{"compound": "Cu-Al compound Cu15Al4", "space_group": "P4/mmm, tetragonal", "system": "under biaxial strain of +1.5% in the (001) plane", "method": "r2SCAN", "volume [Å³ per atom]": 12.4}
{"compound": "Fe-Co-Pt-Ni compound Fe2CoPtNi4", "space_group": "Pmm2, orthorhombic", "system": "+3% uniaxial strain parallel to [010]", "method": "EAM (force field)", "volume [Å³ per atom]": 11.4}
{"compound": "ScGaN2 (scandium gallium nitride)", "space_group": "C2, monoclinic", "method": "PBE", "volume [Å³ per atom]": 10.7}
{"compound": "L10 PdFe", "space_group": "P4/mmm", "method": "PBE", "volume [Å³ per atom]": 13.8}
{"compound": "low cristobalite (silicon dioxide)", "system": "+2% uniaxial strain parallel to [110]", "method": "non-SCC DFTB (tight binding)", "volume [Å³ per atom]": 13.8, "experiment": "unstrained SiO2 (P41212): volume 14.35 Å³/atom (diffraction)"}
{"compound": "Na2CuF4 (sodium copper fluoride)", "space_group": "P21/c, monoclinic", "method": "PBE", "volume [Å³ per atom]": 12.9, "experiment": "volume 12.26 Å³/atom (diffraction)"}
{"compound": "Rh-Ru-Zn compound RhRuZn2", "space_group": "Fm-3m, cubic", "method": "PBEsol", "volume [Å³ per atom]": 13.2}
{"compound": "AlAs2Ga3P2", "space_group": "P3m1, trigonal", "method": "PBE", "volume [Å³ per atom]": 22.2}
{"compound": "Ag3Cu3Sb2 (silver copper antimonide)", "space_group": "Pmm2, orthorhombic", "method": "PET-OMat-S (machine-learned potential)", "volume [Å³ per atom]": 17.7}
{"compound": "Fe-Pt-Ni compound FePtNi2", "space_group": "Pmmm, orthorhombic", "system": "under biaxial strain of +1.2% in the (001) plane", "method": "PET-OMat-S (machine-learned potential)", "volume [Å³ per atom]": 12.6}
{"compound": "Pt4SiGe3", "space_group": "Pm", "method": "MACE-MPA-0 (machine-learned potential)", "volume [Å³ per atom]": 16.4}
{"compound": "S5SeSn2V", "space_group": "P3m1, trigonal", "system": "-2.4% uniaxial strain parallel to [1-100]", "method": "rev-vdW-DF2", "volume [Å³ per atom]": 21.5}
{"compound": "ScN", "space_group": "P63/mmc", "system": "at 10 GPa", "method": "PET-OMAD-S (machine-learned potential)", "volume [Å³ per atom]": 12.4, "experiment": "ScN (Fm-3m) at ambient pressure: volume 11.39 Å³/atom (diffraction)"}
{"compound": "HgN2Si", "space_group": "R-3m, rhombohedral", "system": "at 2.5 gigapascals", "method": "PBE", "volume [Å³ per atom]": 10.9}
{"compound": "antifluorite cuprous sulfide", "method": "PET-OMat-S+D3(BJ) (machine-learned potential)", "volume [Å³ per atom]": 13.6, "experiment": "Cu2S (P43212): volume 15.02 Å³/atom (diffraction)"}
{"compound": "Fe-Pt-Ni compound FePt2Ni", "space_group": "P4/mmm, tetragonal", "method": "RPBE", "volume [Å³ per atom]": 14.1}
{"compound": "Ge7Si3", "space_group": "R3m, rhombohedral", "system": "under biaxial strain of +0.8% in the (10-10) plane", "method": "PBE", "volume [Å³ per atom]": 23.1}
{"compound": "Ba2ZrTiSe6 (barium zirconium titanium selenide)", "space_group": "Pmm2, orthorhombic", "method": "LDA", "volume [Å³ per atom]": 26.0}
{"compound": "Li4SrN2", "space_group": "I41/amd", "method": "MACE-MPA-0 (machine-learned potential)", "volume [Å³ per atom]": 13.9}
{"compound": "gold", "system": "at 2.5 gigapascals", "method": "RPBE", "volume [Å³ per atom]": 18.4, "experiment": "Au (Fm-3m) at ambient pressure: volume 16.88 Å³/atom (293 K, diffraction)"}
{"compound": "MgTi2O4", "space_group": "Fd-3m", "system": "-1.6% biaxial strain in the (001) plane", "method": "GFN1-xTB (tight binding)", "volume [Å³ per atom]": 9.2}
{"compound": "RuMoN2 (ruthenium molybdenum nitride)", "space_group": "R-3m, rhombohedral", "method": "WC", "volume [Å³ per atom]": 9.7}
{"compound": "Bi2ClO4Yb", "space_group": "P4/mmm, tetragonal", "method": "MACE-MPA-0 (machine-learned potential)", "volume [Å³ per atom]": 17.7, "experiment": "volume 16.21 Å³/atom (diffraction)"}
{"compound": "FeMn2CSn", "space_group": "P4/mmm", "system": "+3% uniaxial strain along [100]", "method": "CHGNet 0.3.0 (machine-learned potential)", "volume [Å³ per atom]": 12.1}